Calculated properties

Calculations on $\mathrm{Sn_{Hg}}$ in cubic CsHg$_2$ (Fd$\bar{3}$m, cubic) (Sn doping level: 6.25%) with r2SCAN yield an a-axis lattice constant of 9.539 Å, an average nearest-neighbor distance at the 6-coordinate dopant site of 3.224 Å and a change in average atomic volume of 0.139 %.
Calculations on $\mathrm{Bi_{Si}}$ in tetragonal SiGe$_3$ (P$\bar{4}$m2, tetragonal) (1/8 substitution) with PBEsol yield an a-axis lattice constant of 4.011 Å, a c of 5.655 Å, an average nearest-neighbor distance at the 4-coordinate dopant site of 2.716 Å and a change in average atomic volume of 3.381 %.
With PBE, we obtain for $\mathrm{Ta_{Hf}}$ in tetragonal HfZr$_3$O$_8$ (P$\bar{4}$m2, tetragonal) (1/4 substitution) an a-axis lattice constant of 3.613 Å, a c of 10.51 Å, an average nearest-neighbor distance at the 4-coordinate dopant site of 1.987 Å and a change in average atomic volume of -0.175 %.
Calculations on $\mathrm{Na_{Mg}}$ (site 2 of 2) in cubic Mg$_4$ZrN$_4$ (P$\bar{4}$3m, cubic) (1/16 substitution) with PBE yield an a-axis lattice constant of 4.958 Å, an average nearest-neighbor distance at the 4-coordinate dopant site of 2.256 Å and a change in average atomic volume of 1.024 %.
With PBEsol, we obtain for $\mathrm{I_{S}}$ in tetragonal Cd$_2$SSe (P4/mmm, tetragonal) (1/8 substitution) an a-axis lattice constant of 3.940 Å, a c of 5.567 Å, an average nearest-neighbor distance at the 6-coordinate dopant site of 2.998 Å and a change in average atomic volume of 2.957 %.
Calculations on monoclinic WMo$_2$S$_6$ (Cm, monoclinic) with PBE+D3(BJ) yield an a-axis lattice constant of 12.14 Å, a cell length b of 3.154 Å, a c of 9.439 Å, a mass density of 6.080 g/cc, a mean nearest-neighbor separation of 2.400 Å and a ∠(a, c) of the conventional cell of 120.9 deg.
With PBE, we obtain for Ti2CSi (Pmn21) an a-axis lattice constant of 2.982 Å, a cell length b of 6.823 Å, a c of 4.865 Å, a mass density of 4.559 g/cc, a mean nearest-neighbor separation of 2.186 Å and a shortest interatomic distance of 2.175 Å.
With PBE+D3(BJ), we obtain for monoclinic SnPtS$_2$Se$_2$ (Pm, monoclinic) an a-axis lattice constant of 5.377 Å, a cell length b of 3.720 Å and a c of 6.402 Å.
Calculations on A15 Zr$_3$Au (Pm$\bar{3}$n, cubic) with PBEsol yield an a-axis lattice constant of 5.449 Å. When Zr3Au (Pm-3n) is measured, a = 5.486 Å (diffraction).
Calculations on $\mathrm{P_{Te}}$ (3-fold site) in triclinic Sb$_4$Se$_3$Te$_3$ (P$\bar{1}$, triclinic) (1/9 substitution) with PBEsol yield an a-axis lattice constant of 4.098 Å, a cell length b of 7.117 Å, a c of 9.937 Å, an average nearest-neighbor distance at the 3-coordinate dopant site of 2.648 Å and a change in average atomic volume of -2.343 %.
With PBE, we obtain for $\mathrm{Fe_{Ni}}$ in skutterudite-type NiSb$_3$ (Fe doping level: 25%) an a-axis lattice constant of 9.208 Å, an average nearest-neighbor distance at the 6-coordinate dopant site of 2.539 Å and a change in average atomic volume of -1.510 %.
Calculations on $\mathrm{Zr_{Ta}}$ in monoclinic TaNbO$_5$ (Pm, monoclinic) (1/4 substitution) with PBE yield an a-axis lattice constant of 3.889 Å, a cell length b of 3.899 Å, a c of 6.929 Å, an average nearest-neighbor distance at the 6-coordinate dopant site of 2.095 Å and a change in average atomic volume of 1.613 %.
With r2SCAN, we obtain for W substituting for V (8-fold site) in LiV2O5 (Pnma) (1 in 8) an a-axis lattice constant of 7.408 Å, a cell length b of 6.690 Å, a c of 7.626 Å, an avg. dopant–NN distance of 1.808 Å and a change in average atomic volume of 0.934 %.
Calculations on $\mathrm{Cu_{Ni}}$ (site 4 of 4) in tetragonal Co$_2$PtNi$_9$ (P4/mmm, tetragonal) (Cu doping level: 11.1%) with PBE yield an a-axis lattice constant of 3.593 Å, a c of 10.62 Å, an average nearest-neighbor distance at the 12-coordinate dopant site of 2.513 Å and a change in average atomic volume of 0.791 %.
With PBEsol, we obtain for Zn substituting for Ga (site 2 of 3) in Ga3Al2Sb5 (Cm) (1 in 9) an a-axis lattice constant of 7.510 Å, a cell length b of 4.339 Å, a c of 17.83 Å, an average nearest-neighbor distance at the 4-coordinate dopant site of 2.609 Å and a change in average atomic volume of -0.457 %.
Calculations on a sheet of PtTeS with PBE yield an a-axis lattice constant of 3.764 Å, a mean nearest-neighbor separation of 2.497 Å, an out-of-plane distance between the outermost atoms of 3.171 Å, an average bond length from Te to its 3 closest atoms of 2.689 Å and an average bond length from S to its 3 closest atoms of 2.421 Å.
With r2SCAN, we obtain for orthorhombic YAlO$_3$ (Imma, orthorhombic) an a-axis lattice constant of 5.202 Å, a cell length b of 7.412 Å, a c of 5.243 Å, a mass density of 5.385 g/cc, a mean nearest-neighbor separation of 1.956 Å and an average bond length from Y to its 5 closest atoms of 2.319 Å. Experimentally, YAlO3 (orthorhombic, Pnma) has a density of 5.35 g/cm³ (single crystal, undoped).
Calculations on $\mathrm{Co_{Fe}}$ in rhombohedral CrFeO$_3$ (R$\bar{3}$, rhombohedral) (1/8 substitution) with r2SCAN yield an a-axis lattice constant of 4.997 Å, a c of 13.60 Å, an average nearest-neighbor distance at the 3-coordinate dopant site of 1.957 Å and a change in average atomic volume of -0.371 %.
Calculations on orthorhombic MgZn$_3$O$_4$ (Amm2, orthorhombic) with PBEsol yield an a-axis lattice constant of 3.264 Å, a cell length b of 7.797 Å, a c of 7.791 Å, a mass density of 4.765 g/cc, a mean nearest-neighbor separation of 1.944 Å and a shortest interatomic distance of 1.940 Å.
Calculations on rhombohedral Mg$_2$Zn$_3$S$_4$Se (R3m, rhombohedral) with PBEsol yield an a-axis lattice constant of 3.897 Å and a c of 48.18 Å.
With PBEsol, we obtain for HfSiC2 (P63mc) an a-axis lattice constant of 3.346 Å and a c of 10.71 Å.
With PBE, we obtain for Nb2AsP (Cm) an a-axis lattice constant of 12.07 Å, a cell length b of 3.413 Å and a c of 10.22 Å.
Calculations on monoclinic GeCSi$_6$ (Cm, monoclinic) with r2SCAN yield an a-axis lattice constant of 12.21 Å, a cell length b of 3.659 Å, a c of 6.417 Å, a mass density of 2.977 g/cc, a mean nearest-neighbor separation of 2.149 Å and a ∠(a, c) of the conventional cell of 100.1 deg.
Calculations on N substituting for O in LiAlO2 (P41212) (12.5% N) with PBE yield an a-axis lattice constant of 5.265 Å, a c of 6.334 Å, an average nearest-neighbor distance at the 4-coordinate dopant site of 1.993 Å and a change in average atomic volume of 2.317 %.
Calculations on trigonal TiSnS$_3$Se (P3m1, trigonal) with PBE+D3(BJ) yield an a-axis lattice constant of 3.554 Å and a c of 11.69 Å.
With PBE, we obtain for Pt2CuAl6 (P-3m1) an a-axis lattice constant of 4.146 Å, a c of 10.37 Å, a mass density of 6.620 g/cc, a mean nearest-neighbor separation of 2.546 Å and a shortest interatomic distance of 2.529 Å.
With r2SCAN, we obtain for Ga substituting for Pt in NaPt3B (P6/mmm) (1 in 18) an a-axis lattice constant of 5.534 Å, a c of 5.538 Å, an average nearest-neighbor distance at the 2-coordinate dopant site of 2.406 Å and a change in average atomic volume of 0.225 %.
Calculations on trigonal W$_2$Mo$_2$S$_5$Se$_3$ (P3m1, trigonal) with r2SCAN+D3(BJ) yield an a-axis lattice constant of 3.218 Å and a c of 25.25 Å.
With PBE, we obtain for As substituting for Ge (next to 6 Li) in Li2SrHfGe2 (P-62m) (1 in 12) an a-axis lattice constant of 6.932 Å, a c of 8.855 Å, an average nearest-neighbor distance at the 6-coordinate dopant site of 2.641 Å and a change in average atomic volume of 0.062 %.
With PBE, we obtain for rhombohedral Hf$_3$TiN$_4$ (R$\bar{3}$m, rhombohedral) an a-axis lattice constant of 3.171 Å and a c of 30.84 Å.
With PBE+D3(BJ), we obtain for $\mathrm{P_{S}}$ in trigonal Mo$_2$SSe$_3$ (P3m1, trigonal) (1/4 substitution) an a-axis lattice constant of 3.256 Å, a c of 12.36 Å, an average nearest-neighbor distance at the 3-coordinate dopant site of 2.415 Å and a change in average atomic volume of -0.947 %.
Calculations on $\mathrm{Te_{Se}}$ in monoclinic Cu$_3$Se$_2$ (Cm, monoclinic) (1/12 substitution) with PBE yield an a-axis lattice constant of 9.107 Å, a cell length b of 9.044 Å, a c of 4.410 Å, an average nearest-neighbor distance at the 6-coordinate dopant site of 2.612 Å and a change in average atomic volume of 1.442 %.